DFT results

We ran PET-OMat-S (machine-learned potential) on 4H-SiC (P63mc) (+2.25% biaxial strain in the (0001) plane, other dimensions held) and found that its energy relative to the unstrained cell is 18.35 meV/atom and its mean in-plane stress, positive in tension is 11.79 GPa.
We ran PBEsol on Pb2Rh2O5 (P4/mmm, no. 123) (remark: doubtful) and found that its formation energy is -0.72 eV per atom.
When L12 Pt3Ga is calculated with r2SCAN, the lowest optical phonon at the zone centre (negative if imaginary) is 89.10 cm⁻¹.
We ran PBE+D3(BJ) on ordered W0.75Mo0.25S2 (Pmm2, no. 25) (-1.5% equibiaxial strain in (010), other strain components zero) and found that its hole mass (harmonic mean over directions) is 0.710 m_e, its energy relative to the unstrained cell is 7.920 meV/atom and its mean in-plane stress, positive in tension is -4.814 GPa.
We ran PET-MAD-S 1.6 (machine-learned potential) on BaMgF2I2 (Cm, no. 8) and found that its lowest optical phonon at the zone centre (negative if imaginary) is 34.95 cm⁻¹.
When MoNbS2Se2 (P3m1) is calculated with vdW-DF-cx, the density of states within about 0.2 eV of the Fermi level is 0.469 states/eV per atom.
When InGaAlN3 (P3m1, no. 156) is calculated with PBE, the lattice constant a is 3.299 Å, the lattice constant c is 16.24 Å, the density is 5.500 g/cm³ and the mean distance to the nearest neighbour is 1.965 Å.
When MnAu2 (I4/mmm, no. 139) (external pressure of 5 GPa) is calculated with PBEsol, the density of states within about 0.2 eV of the Fermi level is 0.315 states/eV per atom, the mean Fermi velocity is 8.051 10⁵ m/s, the spin polarisation near the Fermi level is -0.69 % and the largest spin moment on one atom is 3.844 μB. Measurements on MnAu2 (CaC2 type, I4/mmm) at ambient pressure find an ordered moment of 3 μB (for Mn).
When Bi2FeAlO6 (Pmm2) (+2% biaxial strain in the (001) plane) is calculated with rev-vdW-DF2 (remark: not the ground state), the magnetic moment is 0.50 μB per atom.
We ran PET-OMat-S+D3(BJ) (machine-learned potential) on GaN5O14 (I-4) (at 1.5 GPa) and found that its volume is 12.0 Å³ per atom. Experiment gives GaN5O14 (C2) at ambient pressure a volume of 12.78 Å³/atom (173 K, diffraction).
We ran LDA on YGaN2 (P4/mmm) (at 3 GPa) and found that its shear modulus (Hill average) is 116.8 GPa, its Young's modulus (Hill average) is 291.4 GPa, its elastic constant C11 is 362.8 GPa, its elastic constant C12 is 89.99 GPa, its elastic constant C13 is 118.4 GPa and its elastic constant C33 is 346.7 GPa.
We ran vdW-DF-cx on Pb2TiHfO6 (P4/mmm) (remark: doubtful) and found that its hole mass (harmonic mean over directions) is 1.681 m_e.
When GeSc2SeTe3 (Imm2, no. 44) (under uniaxial strain of -1.6% in the [010] direction) is calculated with PET-OMat-S (machine-learned potential), the volume is 28.2 Å³ per atom.
We ran r2SCAN on RbAu4Tl6 (P-6m2, no. 187) and found that its formation energy is -0.14 eV per atom.
We ran PBE on HgBaBi (P-6m2, no. 187) and found that its volume is 36.4 Å³ per atom.
When Zn2GaAl3O8 (Cm) (+2% uniaxial strain along [010]) is calculated with MACE-MPA-0 (machine-learned potential), the energy relative to the unstrained cell is 1.916 meV/atom and the uniaxial stress, positive in tension is 2.946 GPa.
When Mg5Cd2O7 (R-3m, no. 166) is calculated with optB88-vdW (remark: doubtful: it includes the strain energy of another functional's geometry), the formation energy is -2.52 eV per atom.
We ran PBEsol on PdNi3SiGe3 (Pm, no. 6) and found that its volume is 13.5 Å³ per atom.
When PbFe2SnO6 (R3, no. 146) is calculated with PBE, the transverse speed of sound in a polycrystal is 2.484 km/s and the elastic Debye temperature is 358.4 K.
When Sr2ZrRuO6 (P4/mmm) is calculated with SevenNet-0 (machine-learned potential), the lowest optical phonon at the zone centre (negative if imaginary) is -145.2 cm⁻¹.
When LiInTe2 (Imma, no. 74) is calculated with PBEsol, the density is 5.977 g/cm³, the mean distance to the nearest neighbour is 2.919 Å, the lattice constant a is 8.348 Å, the lattice constant b is 11.90 Å and the lattice constant c is 8.436 Å. In the lab, LiInTe2 (tetragonal, I-42d) shows a density of 4.87 g/cm³.
When Fe6SnGe2Si3 (P3m1, no. 156) (under uniaxial strain of +3.6% in the [0001] direction) is calculated with PBEsol, the lattice constant a is 4.949 Å, the lattice constant c is 7.828 Å, the density is 6.834 g/cm³, the mean distance to the nearest neighbour is 2.416 Å, the shortest distance from Fe to its first shell of neighbours is 2.391 Å and the longest distance from Fe to its first shell of neighbours is 2.491 Å.
When ordered In0.5Ga0.5As (R-3m, no. 166) is calculated with PBE, the density of states within about 0.2 eV of the Fermi level is 0.574 states/eV per atom and the mean Fermi velocity is 7.686 10⁵ m/s.
We ran LDA on SiTi (Fm-3m, no. 225) and found that its density of states at the Fermi level is 0.270 states/eV per atom and its mean Fermi velocity is 3.519 10⁵ m/s.